formula, symmetry, case, method, conduction band minimum below the vacuum level [eV], experiment
(0001) rhombohedral GaP surface, R-3m, 6.4 Å thin film, PBEsol, 3.0, GaP (F-43m): electron affinity 3.8 eV
(100) monoclinic CaYAgS3 surface, P2_1/m, 7.3 Å thin film, LDA, 4.4, -
SiS2, -, "(010) film, about 12 Å thick, with Te for the outermost S", TASK, 3.6, -
(11-20) rhombohedral Lu2Te3 surface, R-3, 14.6 Å thin film, PBEsol, 4.7, -